First-principles data

r2SCAN predicts that zirconium monosilicide [P6_3/mmc] (+1.6% (0001) biaxial strain, out-of-plane dimension fixed) (remark: doubtful: the k-mesh, or the interpolation on it, may be too coarse) has a density of states N(E) averaged over approximately EF ± 0.2 eV of 0.285 states/eV per atom and an average Fermi velocity of 5.089 10⁵ m/s.
PBE predicts that LiAgTaNbO6 [R3] (at the lattice parameters of NaLiTaNbO6) (remark: doubtful) has a mh* (harmonic average over directions) of 2.014 m0.
SevenNet-l3i5 (machine-learned potential) predicts that GeZrO4 [P4/mmm] has a lowest ω_opt(Γ) (< 0 if imaginary) of -325.6 cm^-1.
r2SCAN predicts that TaZr2NbO8 [P-4m2] has a calculated band gap of 0.00 eV.
Measurements on CdS (P63mc) find a = 4.136, c = 6.713 Å (hexagonal) and a density of 4.82 g/cm³ (300 K). PBE predicts that hexagonal cadmium sulfide has a lattice parameter a of 4.197 Å, a c of 6.830 Å, a ρ_calc of 4.606 g/cc, a mean nearest-neighbor separation of 2.565 Å, a shortest Cd–X distance (X in the first shell) of 2.565 Å and a maximum distance from Cd to its first-shell neighbors of 2.572 Å.
PBEsol gives double perovskite Ba2LuSbO6 a calculated smallest direct gap of 3.486 eV.
GW (G0W0 from PBE) gives GeSi2 [P-3m1] a calculated smallest direct gap of 1.652 eV.
PBEsol gives MgCaO2 [R-3m] (+2% (11-20) biaxial strain, out-of-plane dimension fixed) an electron effective mass m* of 0.35 m0.
revPBE gives Li4AuInPb2 [R-3m] a density of states N(E) averaged over approximately EF ± 0.2 eV of 0.319 states/eV per atom.
In the lab, ZrO2 (Fm-3m) at ambient pressure shows a volume of 11.34 Å³/atom (diffraction). PBEsol gives fluorite zirconia (at 4 GPa) an average volume per atom of 10.6 A^3/atom.
GFN1-xTB (tight binding) predicts that W4S3Se5 [Cm] (-0.75% (100) biaxial strain) has a mh* (harmonic average over directions) of 0.767 m0, an E_strain of 1.375 meV per atom and a mean in-plane stress (negative in compression) of -1.657 GPa.
AM05 predicts that Sr2CaTi3O9 [P4/mmm] (at 6 GPa) has an electron effective mass m* of 0.51 m0.
MACE-MPA-0 (machine-learned potential) gives MnFeCoSi [F-43m] an aggregate compressional wave velocity VP of 5.972 km s⁻¹, a S-wave velocity of the polycrystalline material of 3.292 km s⁻¹ and a Debye temperature from elastic constants of 491.2 K.
PBEsol gives half-Heusler MgCuBi an average volume per atom of 21.2 A^3/atom.
CHGNet 0.3.0 (machine-learned potential) predicts that CuAu-ordered InGaSb2 [P-4m2] (under +5.4% shear between [110] and [001]) has an E_strain of -0.457 meV per atom and a shear stress of -0.008 GPa.
MACE-MPA-0 (machine-learned potential) gives NaCl-type scandium monoselenide (uniaxial [111] strain of +1.6%) an E_strain of 0.899 meV per atom and a uniaxial stress σ (positive in tension) of 0.887 GPa.
PET-OMAD-S (machine-learned potential) gives tin antimonide [P4/mmm] (uniaxial [110] strain of -0.75%) (remark: without LO-TO splitting) a top zone-centre optical mode of 121 cm^-1.
PBEsol gives Hg3SeTe2 [P3m1] a ρ_calc of 7.914 g/cc, a mean nearest-neighbor separation of 2.751 Å, a lattice parameter a of 4.519 Å, a c of 22.21 Å and an average distance from the Hg site to its 4 nearest neighbors of 2.772 Å.
MACE-MPA-0 (machine-learned potential) predicts that TaNiAl [Cmmm] (remark: doubtful: it relaxed to a cell whose proportions differ from the given one's by over 8%; without LO-TO splitting) has a top zone-centre optical mode of 334 cm^-1.
HSE06 gives marcasite iron disulfide (+3% (001) biaxial strain, out-of-plane dimension fixed) a calculated band gap of 1.95 eV.
rigid-ion Morse (force field) gives rhombohedral ScCuO2 (uniaxial [0001] strain of -1.2%) an E_strain of 2.766 meV per atom and a uniaxial stress σ (positive in tension) of -5.829 GPa.
PBEsol gives HfTiZr2O8 [I-42m] (+1% biaxial strain in the (100) plane) a mh* (harmonic average over directions) of 1.605 m0, an E_strain of 2.273 meV per atom and a mean in-plane stress (negative in compression) of 3.635 GPa.
PBE predicts that Hf2Ta3WC6 [Cm] (+1% (001) biaxial strain) has a lattice parameter a of 14.04 Å, a b lattice parameter of 3.224 Å, a c of 6.343 Å, a ρ_calc of 13.76 g/cc, a mean nearest-neighbor separation of 2.242 Å and a shortest Hf–X distance (X in the first shell) of 2.258 Å.
PBE gives SnSi2 [C2/m] a lattice parameter a of 13.63 Å, a b lattice parameter of 4.132 Å, a c of 5.878 Å, a ρ_calc of 3.875 g/cc, a mean nearest-neighbor separation of 2.444 Å and a β (conventional cell) of 115.1 °.
PBEsol gives HfV4C3 [P63/mmc] (-2% uniaxial strain along [0001]) a calculated band gap of 0.00 eV.
Experimentally, MgS (Fm-3m) at ambient pressure has a volume of 17.61 Å³/atom (diffraction). PBEsol gives B1 magnesium sulfide (at 2.5 GPa) an average volume per atom of 17.2 A^3/atom.
Measurements on HfTiO4 (orthorhombic, Pbcn) find a refractive index of 2.2 (film, at 550 nm, annealed, XPS Hf:Ti 0.38:0.62). r2SCAN gives hafnium titanate [P4/mmm] (at the lattice parameters of HfZrO4) a lowest ω_opt(Γ) (< 0 if imaginary) of -331.8 cm^-1, a mean electronic dielectric constant ε∞ of 7.170 and an orientationally averaged refractive index in the long-wavelength limit of 2.678.
PBEsol gives HfVCN [P3m1] a ρ_calc of 10.48 g/cc, a mean nearest-neighbor separation of 2.127 Å, a lattice parameter a of 3.004 Å, a c of 5.180 Å and an average distance from the V site to its 6 nearest neighbors of 2.100 Å.
HSE06 predicts that cubic perovskite BaRuO3 [Pm-3m] (+2% uniaxial strain along [111]) (remark: doubtful) has a highest spin magnetic moment among all atomic sites of 1.106 μ_B.
LDA predicts that Ni4GeSi3 [R3] (+0.5% biaxial strain in the (0001) plane) has a density of states N(E) averaged over approximately EF ± 0.2 eV of 0.327 states/eV per atom, an E_strain of 0.472 meV per atom and a mean in-plane stress (negative in compression) of 1.306 GPa.
GW (G0W0 from PBEsol) predicts that In2GaAlN4 [P3m1] (uniaxial [0001] strain of +2.4%) has a calculated smallest direct gap of 0.820 eV.
PBE predicts that TiTa [Cmmm] has a density of states N(E) averaged over approximately EF ± 0.2 eV of 1.734 states/eV per atom and an average Fermi velocity of 3.603 10⁵ m/s.